First-principles data

Compound, Symmetry, Case, Theory, Remark, Result, expt.
PdRhLa2B2N2, "C2, monoclinic", -, BEEF-vdW, doubtful: it includes the strain energy of another functional's geometry, enthalpy of formation -1.06 eV per atom, -
AlZnCoRh, "F-43m, cubic", -, MACE-MPA-0 (machine-learned potential), -, enthalpy of formation -0.53 eV per atom, -
W7Ta, "Cmmm, orthorhombic", -, PET-MAD-S 1.6 (machine-learned potential), -, minimum optical phonon frequency ω_min at the Γ point (imaginary modes negative) 127.0 cm-1, -
Co7Fe, "Fmmm, orthorhombic", -, PET-OMat-S (machine-learned potential), -, bulk modulus K 178 GPa, -
GaCoSc2Ge, "C2/m, monoclinic", uniaxially strained by -1.5% along [100], r2SCAN meta-GGA, -, "density of states N(E) averaged over approximately EF ± 0.2 eV 0.581 states/eV per atom; strain energy 1.831 meV atom⁻¹; σ (uniaxial, tension positive) -2.313 GPa", -
Hf2CS MAX phase, "P6_3/mmc, hexagonal", "(0001) in-plane biaxial strain of -3%, no out-of-plane cell relaxation", r2SCAN meta-GGA, -, average nearest-neighbor distance ⟨dNN⟩ 2.333 Å; minimum first-shell coordination distance d_min of C 2.244 Å; distance from carbon to the furthest atom in its first coordination sphere 2.244 Å, -
Al5P4Sb, "R3m, rhombohedral", uniaxially strained by +1.5% along [0001], HSE06 hybrid DFT, -, "calculated minimum direct band gap 1.481 eV; strain energy 2.203 meV atom⁻¹; σ (uniaxial, tension positive) 2.214 GPa", -
delafossite AgGaO2, "R-3m, rhombohedral", -, SevenNet-l3i5 (machine-learned potential), -, volume 12.6 Å3/atom, "AgGaO2 (Pna21): volume 13.59 Å³/atom (293 K, diffraction)"
Ni5HfY4, "P4/mmm, tetragonal", -, MACE-MPA-0 (machine-learned potential), -, volume 19.0 Å3/atom, -
C8H6N2O2Te4, "P-1, triclinic", (010) plane strained biaxially by -2%, HSE06+D3(BJ), -, strain energy 0.509 meV atom⁻¹; avg. in-plane stress (+ = tension) -0.490 GPa, -
PdPtFe6, "C2/m, monoclinic", "ordered, space group C2/m", MACE-MPA-0 (machine-learned potential), -, volume 13.0 Å3/atom, -
Pb7STe6, C2/m, +0.5% biaxial strain in the (001) plane, DFT (PBEsol), -, volume 32.3 Å3/atom, -